Computed values

- P2S [P21/m]: rev-vdW-DF2 hole mass (harmonic mean over directions) 0.242 m_e, shear modulus (Hill average) 27.26 GPa, Young's modulus (Hill average) 63.62 GPa, Poisson's ratio (Hill average) 0.167
- Hf3ZrBi2P2 [P3m1]: DFT (LDA) energy of formation -0.96 eV per atom
- SnSi3 [Pmmn], biaxially strained by -2.25% in the (010) plane, cell otherwise fixed: GW (G0W0 from r²SCAN) calculated band gap 0.71 eV
- ZnPt2In [Pmm2], (010) in-plane biaxial strain of +1%: DFT-r2SCAN calculated band gap 0.00 eV
- Cd2Al [Cmmm], constrained to the Zn2Al lattice: DFT-PBEsol lowest optical phonon at the zone centre (negative if imaginary) 107.8 cm⁻¹
- CuInTe2 [I-42d]: DFT (LDA) volume 29.3 Å³ per atom [expt.: volume 29.33 Å³/atom (diffraction)]
- HfCrSi2C4 [P3m1]: DFT-HSE06 volume 11.9 Å³ per atom
- Ba2Nb2O7 [C2/m]: DFT-r2SCAN lowest optical phonon at the zone centre (negative if imaginary) 56.26 cm⁻¹, mean lattice thermal conductivity at 300 K 1.892 W/(m K), mean lattice thermal conductivity at 300 K with a single isotope of each element 1.893 W/(m K)
- HfZrRh2As2 [P-4m2]: PET-OMat-S (machine-learned potential) (remark: without LO-TO splitting) top optical phonon 226 cm⁻¹
- KRhSe2 [R-3m], constrained to the RbRhSe2 lattice: DFT-HSE06 calculated smallest direct gap 1.939 eV
- GaAsO3 [R3m]: DFT-r2SCAN density 5.136 g/cm³, mean distance to the nearest neighbour 1.828 Å, lattice constant a 5.452 Å, lattice constant c 7.258 Å, mean distance from the Ga site to its 6 nearest neighbours 2.028 Å
- SrZnO2 [R-3m], (0001) in-plane biaxial strain of +1.2%: PBEsol+D3(BJ) energy relative to the unstrained cell 1.330 meV/atom, mean in-plane stress, positive in tension 1.107 GPa